First-principles data

At the PBEsol level, KAg3ZrSe4 (P-43m) (+0.8% [110] uniaxial strain) shows a volume of 28.9 Å³ per atom.
At the rigid-ion Morse (force field) level, delafossite ScCuO2 (R-3m) (+1.5% biaxial strain in the (11-20) plane) shows a volume of 13.0 Å³ per atom. Experimentally, unstrained ScCuO2 (R-3m) has a volume of 12.75 Å³/atom (diffraction).
At the rMS-RPBEl level, ordered ZnGa0.5Al0.5 (C2/m) shows a volume of 15.8 Å³ per atom.
According to PBEsol, Sc2Cu3Ga (R-3m) has a volume of 15.0 Å³ per atom.
At the MACE-MPA-0 (machine-learned potential) level, AgZnAsO4 (I-4) (under biaxial strain of +1.5% in the (001) plane) shows a volume of 15.8 Å³ per atom.
According to rev-vdW-DF2, In2AsBi (I-42d) has a volume of 33.8 Å³ per atom.
According to LDA, solid hydrogen peroxide (HO) (under biaxial strain of +1.6% in the (110) plane) has a volume of 6.4 Å³ per atom. In the lab, unstrained HO (P41212) shows a volume of 8.24 Å³/atom (diffraction).
According to LDA, ordered Ta0.5Nb0.5W (Fm-3m) has a volume of 16.1 Å³ per atom.
According to MS-B86bl, TiIr7 (Fm-3m) has a volume of 14.0 Å³ per atom.
According to PBEsol, HgZn3OTe3 (R3m) has a volume of 25.1 Å³ per atom.
At the TM level, Zr3Sc3Ru2Rh4 (I4/mmm) shows a volume of 16.9 Å³ per atom.
At the PET-MAD-S 1.6 (machine-learned potential) level, Li2ThGeSe4 (P2/m) shows a volume of 23.4 Å³ per atom.
According to r2SCAN, Ag2ZnGeTe4 (I-42m) has a volume of 30.6 Å³ per atom.
At the HSE06 level, ordered Y3GeTe0.5Se1.5 (C2) shows a volume of 25.3 Å³ per atom.
At the PBEsol level, In3SbP2As2 (Amm2) shows a volume of 27.9 Å³ per atom.
According to SevenNet-l3i5 (machine-learned potential), TaIrGe (F-43m) has a volume of 18.2 Å³ per atom.
At the PET-OMat-S (machine-learned potential) level, gray tin (Sn) (+1.6% [001] uniaxial strain) shows a volume of 37.0 Å³ per atom. Measurements on unstrained Sn (Fd-3m) find a volume of 34.19 Å³/atom (diffraction).
At the r2SCAN level, Fe3Si (Fm-3m) (-0.8% [001] uniaxial strain) shows a volume of 11.1 Å³ per atom. In experiments on unstrained Fe3Si (Fm-3m), the volume is 11.24 Å³/atom (diffraction).
At the rev-vdW-DF2 level, AgAlS2 (R-3m) (+1% biaxial strain in the (0001) plane) shows a volume of 20.0 Å³ per atom. When unstrained AgAlS2 (P3m1) is measured, the volume is 18.14 Å³/atom (diffraction).
At the r2SCAN level, CsNbO3 (R3m) shows a volume of 15.4 Å³ per atom. In experiments on CsNbO3 (P21/c), the volume is 18.67 Å³/atom (diffraction).
At the LDA level, Cu2In (Cmcm) shows a volume of 14.3 Å³ per atom.
At the r²SCAN+rVV10 level, RuCoAl (Cmcm) (under biaxial strain of +1.6% in the (001) plane) shows a volume of 13.1 Å³ per atom.
At the r2SCAN level, MoPt2-type VPt2 (Immm) (under biaxial strain of +1% in the (001) plane) shows a volume of 14.6 Å³ per atom. In the lab, unstrained VPt2 (Immm) shows a volume of 14.39 Å³/atom (diffraction).
At the PBEsol level, AlPS2Se2 (P1) shows a volume of 23.8 Å³ per atom.
According to PBEsol, ordered Mg0.5Zn0.5Se0.25S0.75 (C2) has a volume of 21.6 Å³ per atom.
At the MACE-MPA-0 (machine-learned potential) level, AgCuHgSnS4 (I-4) (+1.5% biaxial strain in the (100) plane) shows a volume of 23.8 Å³ per atom.
According to LDA, WVN (P3m1) has a volume of 11.1 Å³ per atom.
At the r2SCAN level, InGa3NAs3 (Pm) (under biaxial strain of +2% in the (010) plane) shows a volume of 21.2 Å³ per atom.
At the LDA level, CoNiGa2 (P4/mmm) shows a volume of 11.4 Å³ per atom.
According to PBEsol, CSi5 (Cmc21) has a volume of 17.6 Å³ per atom.
At the HSEsol level, Sn4Pb (I4/m) shows a volume of 27.1 Å³ per atom.
At the r²SCAN+SOC level, ordered MoSb0.5P0.5 (Pmn21) shows a volume of 17.0 Å³ per atom.